Simulation summary

tetragonal AgCuMgSnTe₄ in I4̄, tetragonal
functional: HSE
calculated lowest direct band-gap energy E_dir: 0.901 eV

monoclinic InGaN₂ in Cm, monoclinic
functional: GGA-PBEsol
calculated lowest direct band-gap energy E_dir: 0.456 eV
measured: In0.5Ga0.5N (alloy, wurtzite, P63mc): band gap 1.75 eV (film, 295 K, optical absorption)

rhombohedral Ca₂AsPS₆ in R3, rhombohedral
functional: HSE12
calculated lowest direct band-gap energy E_dir: 3.878 eV

CdP2 in Pna21, -0.5% uniaxial strain along [010]
functional: HSE
calculated lowest direct band-gap energy E_dir: 2.483 eV
measured: unstrained CdP2 (P43212): band gap 2.02 eV (single crystal, 293 K)

Ba2Sr2P2O in I4/mmm, +2% biaxial strain in the (001) plane, other dimensions held
functional: GW (G0W0 from r2SCAN)
calculated lowest direct band-gap energy E_dir: 1.577 eV

orthorhombic InGaSb₂ in Pmn2₁, orthorhombic
functional: HISS
calculated lowest direct band-gap energy E_dir: 0.593 eV
measured: Ga0.5In0.5Sb (alloy, F-43m): band gap 0.34 eV

tetragonal SnSi₃ in P4̄m2, tetragonal, +3% uniaxial strain along [100], other dimensions held
functional: HSE
calculated lowest direct band-gap energy E_dir: 0.764 eV

tetragonal MgCu₂HfTe₄ in I4̄2m, tetragonal, -3% biaxial strain in the (001) plane
functional: vdW-DF3-opt2
calculated lowest direct band-gap energy E_dir: 0.633 eV

orthorhombic BaSeI in Immm, orthorhombic, on the lattice of BaTeI
functional: sX-LDA
calculated lowest direct band-gap energy E_dir: 2.623 eV

AlBiO4 in Cmmm
functional: HSE
calculated lowest direct band-gap energy E_dir: 1.637 eV

cubic TiNH in F4̄3m, cubic
functional: GGA-PBEsol
calculated lowest direct band-gap energy E_dir: 0.455 eV

Al2PSb in P3m1, +2% biaxial strain in the (0001) plane
functional: HSE
calculated lowest direct band-gap energy E_dir: 0.793 eV
elastic strain energy: 8.990 meV per atom
mean in-plane stress (negative in compression): 2.866 GPa

rhombohedral aluminium nitride (AlN) in R3m, rhombohedral
functional: DD-RSH-CAM
remark: doubtful: the k-mesh, or the interpolation on it, may be too coarse
calculated lowest direct band-gap energy E_dir: 6.527 eV
measured: AlN (F-43m): smallest direct gap 5.93 eV (film, spectroscopic ellipsometry)

cubic TaMnIrAl in F4̄3m, cubic, +1.5% uniaxial strain along [111], other dimensions held
functional: HSE
calculated lowest direct band-gap energy E_dir: 1.454 eV
elastic strain energy: 4.562 meV per atom
axial stress under uniaxial loading (tensile positive): 6.828 GPa

orthorhombic BaMgC₄ in Cmmm, orthorhombic
functional: HSE12
calculated lowest direct band-gap energy E_dir: 3.777 eV

tetragonal KAuSe₂ in P4/mbm, tetragonal, -3% biaxial strain in the (100) plane
functional: HISS
calculated lowest direct band-gap energy E_dir: 2.409 eV
elastic strain energy: 11.41 meV per atom
mean in-plane stress (negative in compression): -2.220 GPa